Computed values

NbSeSI2, sheet by PBEsol → lattice constant a 7.048 Å, lattice constant b 11.77 Å, mean distance to the nearest neighbour 2.531 Å, height between the outermost atoms 4.355 Å, mean distance from Nb to its 9 nearest neighbours 2.753 Å
(001) FeB-type hafnium monosilicide surface in Pnma, orthorhombic, 5.2 Å film by LDA → work function 4.38 eV
Ca4AsSbO in I4mm by PBE → hole mass (harmonic mean over directions) 0.301 m_e
(101̄0) α-tantalum hemicarbide surface in P3̄m1, trigonal, 10.7 Å film by PBEsol → density of states within about 0.2 eV of the Fermi level 0.687 states/eV per atom
Se₄TaW in P6̄m2, hexagonal, I replacing Se (next to 3 Ta), 1 in 16 by LDA → density of states within about 0.4 eV of the Fermi level 0.267 states/eV per atom
AgLaSb₂ in P4/nmm, tetragonal, Bi replacing Sb (4-fold site), 25% Bi by WC → density of states within about 0.4 eV of the Fermi level 0.319 states/eV per atom
C₅Mo₂Si₃ in R3m, rhombohedral by AM05 → density of states within about 0.4 eV of the Fermi level 0.349 states/eV per atom
anatase-type stannic oxide by PBE → volume 14.2 Å³ per atom [experiment: SnO2 (P42/mnm): volume 11.92 Å³/atom (diffraction)]
WTiTeSe3, sheet by LDA (remark: doubtful: it includes the strain energy of another functional's geometry) → energy of mixing from WTiTe4 and WTiSe4 as such sheets -3.825 meV/atom
(101) As₂CsFe₂ surface in I4/mmm, tetragonal, 10.8 Å film by PBEsol → surface energy 0.91 J/m²
MoNaOS in R3m, rhombohedral by PBEsol → density of states within about 0.2 eV of the Fermi level 0.397 states/eV per atom, mean Fermi velocity 4.482 10⁵ m/s
argutite (germania) by LDA (remark: doubtful: it includes the strain energy of another functional's geometry) → formation energy -1.90 eV per atom [experiment: formation enthalpy -580.1 kJ/mol (298.15 K)]